{"formula": "VCoNi3Si7", "sg": "Amm2, No. 38", "case": "Ga_{Si} defect (site 3 of 5), 1/14 substitution", "xc": "DFT (r2SCAN)", "length of lattice vector a [Å]": 3.772, "cell parameter along the b axis [Å]": 7.661, "unit-cell parameter c [Å]": 10.83, "average bond length at the dopant site (4 nearest neighbors) [Å]": 2.379, "ΔV_atom/V_atom [%]": 0.848}
{"formula": "SrMg2PtGe", "sg": "I4mm, No. 107", "xc": "DFT (r2SCAN)", "length of lattice vector a [Å]": 4.453, "unit-cell parameter c [Å]": 11.33}
{"formula": "KBH4", "sg": "P42/nmc, No. 137", "xc": "DFT (r2SCAN)", "length of lattice vector a [Å]": 4.678, "unit-cell parameter c [Å]": 6.558, "experiment": "a = 4.7, c = 6.598 Å (10 K, X-ray powder diffraction)"}
{"formula": "InGa3AsSb3", "sg": "Pmm2, No. 25", "xc": "DFT (r2SCAN)", "length of lattice vector a [Å]": 4.328, "cell parameter along the b axis [Å]": 4.338, "unit-cell parameter c [Å]": 12.25}
{"formula": "ScTe", "sg": "P63/mmc, No. 194", "xc": "DFT (r2SCAN)", "length of lattice vector a [Å]": 4.127, "unit-cell parameter c [Å]": 13.78, "experiment": "a = 4.097, c = 13.602 Å (293 K, diffraction)"}
{"formula": "Pd2Si", "sg": "P31m", "case": "As substituting for Si (site 2 of 2), 1 in 9", "xc": "DFT (r2SCAN)", "length of lattice vector a [Å]": 6.499, "unit-cell parameter c [Å]": 3.511, "average bond length at the dopant site (9 nearest neighbors) [Å]": 2.663, "ΔV_atom/V_atom [%]": 1.094}
{"formula": "t-LaNbO4", "case": "Hf_{Nb} defect, 1/8 substitution", "xc": "DFT (r2SCAN)", "length of lattice vector a [Å]": 5.418, "unit-cell parameter c [Å]": 11.58, "average bond length at the dopant site (4 nearest neighbors) [Å]": 1.977, "ΔV_atom/V_atom [%]": 0.087}
{"formula": "tetragonal CrB", "sg": "I41/amd, No. 141", "xc": "DFT (PBEsol)", "length of lattice vector a [Å]": 2.893, "unit-cell parameter c [Å]": 15.54, "density [g/cm³]": 6.416, "average nearest-neighbour interatomic distance [Å]": 1.953, "smallest interatomic separation [Å]": 1.769, "experiment": "a = 2.94, c = 15.72 Å (MoB type (low-temperature modification)), density = 6200 kg/m³ (tetragonal)"}